{"formula": "ordered GeS0.5Se0.25Te0.25", "sg": "Pm, No. 6", "xc": "rev-vdW-DF2", "remark": "doubtful", "conduction-band effective mass [m0]": 0.50}
{"formula": "SrSc2B2O7", "sg": "R32, No. 155", "case": "lattice parameters set to BaSc2B2O7 values", "xc": "LDA", "conduction-band effective mass [m0]": 0.57}
{"formula": "ordered Sc0.5Al0.25In0.25N", "sg": "Pmm2, No. 25", "case": "(001) in-plane biaxial strain of -2.4%", "xc": "PBEsol", "remark": "doubtful", "conduction-band effective mass [m0]": 0.52}
{"formula": "Mg3F2Br4", "sg": "I4/mmm, No. 139", "case": "(001) in-plane biaxial strain of +1.2%", "xc": "RPBE", "conduction-band effective mass [m0]": 0.38}
{"formula": "Ge2N2O", "sg": "Cmc21, No. 36", "case": "(001) in-plane biaxial strain of +1%, no out-of-plane cell relaxation", "xc": "PBEsol", "conduction-band effective mass [m0]": 0.31}
{"formula": "ordered Ba0.5Sr0.5TiO3", "sg": "Fm-3m, No. 225", "xc": "PBEsol", "conduction-band effective mass [m0]": 0.55}
{"formula": "BaCaF2Cl2", "sg": "R-3m", "xc": "PBE", "conduction-band effective mass [m0]": 1.00}
{"formula": "ordered Sn0.5Si0.5O2", "sg": "P21, No. 4", "xc": "PBE", "conduction-band effective mass [m0]": 0.54}
{"formula": "hexagonal diamond elemental silicon", "case": "uniaxial strain ε = +0.8% along [0001]", "xc": "PBEsol", "conduction-band effective mass [m0]": 0.27, "measured": "unstrained Si (Fd-3m): electron mass = 0.26 mₑ (a conductivity mass)"}
{"formula": "cubic lead titanium oxide", "xc": "PW91", "remark": "doubtful", "conduction-band effective mass [m0]": 0.67}
{"formula": "ruthenium(VIII) oxide (RuO4)", "sg": "C2/c, No. 15", "case": "uniaxial strain ε = +1.6% along [001]", "xc": "r2SCAN+D3(BJ)", "conduction-band effective mass [m0]": 2.46}
{"formula": "zinc metasilicate (ZnSiO3)", "sg": "Pnma, No. 62", "xc": "PBEsol", "conduction-band effective mass [m0]": 0.31}
{"formula": "titanium orthosilicate (TiSiO4)", "sg": "I-4, No. 82", "xc": "PBEsol", "remark": "doubtful", "conduction-band effective mass [m0]": 3.62}
{"formula": "ordered Ga0.25Al0.75As0.25Sb0.75", "sg": "Cm, No. 8", "xc": "LDA", "conduction-band effective mass [m0]": 0.06}
{"formula": "ordered WS1.25Se0.75", "sg": "P3m1, No. 156", "case": "(0001) in-plane biaxial strain of -3%", "xc": "GFN1-xTB (tight binding)", "conduction-band effective mass [m0]": 0.63}
{"formula": "copper(I) chromite (CuCrO2)", "sg": "C2/m, No. 12", "xc": "PBEsol", "conduction-band effective mass [m0]": 0.89}
{"formula": "Cs4SeS4", "sg": "P-43m", "xc": "r2SCAN", "conduction-band effective mass [m0]": 2.38}
{"formula": "cubic CaTiO3", "sg": "Pm-3m", "case": "at 1.5 GPa", "xc": "PBEsol", "conduction-band effective mass [m0]": 0.53}
{"formula": "Zn2InGaO5", "sg": "P63/mmc, No. 194", "case": "(0001) in-plane biaxial strain of +3%", "xc": "GLLB-SC", "conduction-band effective mass [m0]": 0.26, "measured": "unstrained Zn2InGaO5 (P63/mmc): electron mass = 0.2 m_e (Seebeck coefficient against carrier density)"}
{"formula": "hafnium germanate (HfGeO4)", "sg": "P-421m, No. 113", "xc": "r2SCAN", "conduction-band effective mass [m0]": 0.49}
{"formula": "MgZnSnO4", "sg": "Imma", "xc": "PBEsol", "conduction-band effective mass [m0]": 0.22}
{"formula": "nitratine (nitrate of soda)", "sg": "R-3c, No. 167", "case": "(11-20) in-plane biaxial strain of -0.75%", "xc": "LDA", "conduction-band effective mass [m0]": 2.45}
{"formula": "ordered CdSn0.5Si0.25Ge0.25O3", "sg": "R-3, No. 148", "xc": "PBE", "conduction-band effective mass [m0]": 0.16}
{"formula": "ordered Mo0.5W0.5SSe", "sg": "P-6m2, No. 187", "xc": "GFN1-xTB (tight binding)", "conduction-band effective mass [m0]": 0.59}
{"formula": "ScIn3O6", "sg": "R3", "case": "-0.8% biaxial strain in the (0001) plane", "xc": "PBE", "conduction-band effective mass [m0]": 0.27}
{"formula": "InGaAlP3", "sg": "P3m1, No. 156", "case": "(0001) in-plane biaxial strain of +2%", "xc": "TASK", "conduction-band effective mass [m0]": 0.19}
{"formula": "Na2HfMoO6", "sg": "R3, No. 146", "xc": "PBE", "remark": "doubtful", "conduction-band effective mass [m0]": 0.63}
{"formula": "HfTiO4", "sg": "Pmc21", "case": "+1.5% biaxial strain in the (100) plane, other dimensions held", "xc": "PBEsol", "conduction-band effective mass [m0]": 1.29}
{"formula": "Sc2LuAlO6", "sg": "P-6m2", "case": "at 3 GPa", "xc": "LAK", "conduction-band effective mass [m0]": 0.62}
{"formula": "NaLaSn2O6", "sg": "P4/mmm", "xc": "PBE", "conduction-band effective mass [m0]": 0.20}
{"formula": "hexagonal zinc(II) selenide", "xc": "PBE", "conduction-band effective mass [m0]": 0.09, "measured": "ZnSe (zincblende, F-43m): electron mass = 0.17 m_e (300 K, density-of-states)"}
{"formula": "LaYAl2O6", "sg": "P4/mmm, No. 123", "xc": "PBE", "conduction-band effective mass [m0]": 0.52}